tetragonal Ge2Ir2Ra (I4/mmm); r2SCAN+rVV10; volume per atom: 22.1 Å^3/atom
cubic BaKPt4 (F-43m); DFT (PBE); volume per atom: 20.8 Å^3/atom
rhombohedral AcN5Th3 (R3m); r2SCAN meta-GGA; volume per atom: 18.0 Å^3/atom
orthorhombic CKN3Si (Pca2_1); r2SCAN meta-GGA; volume per atom: 14.5 Å^3/atom
orthorhombic AuBaIn (Pnma); r2SCAN meta-GGA; volume per atom: 28.8 Å^3/atom
monoclinic O4WZn (P2/c); r2SCAN+rVV10; volume per atom: 10.8 Å^3/atom [expt.: volume 11.07 Å³/atom (293 K, diffraction)]
Pd3PaSe4 (P42/mmc); r2SCAN+rVV10; volume per atom: 21.1 Å^3/atom
tetragonal BrSiY (P4/nmm); r2SCAN meta-GGA; volume per atom: 24.1 Å^3/atom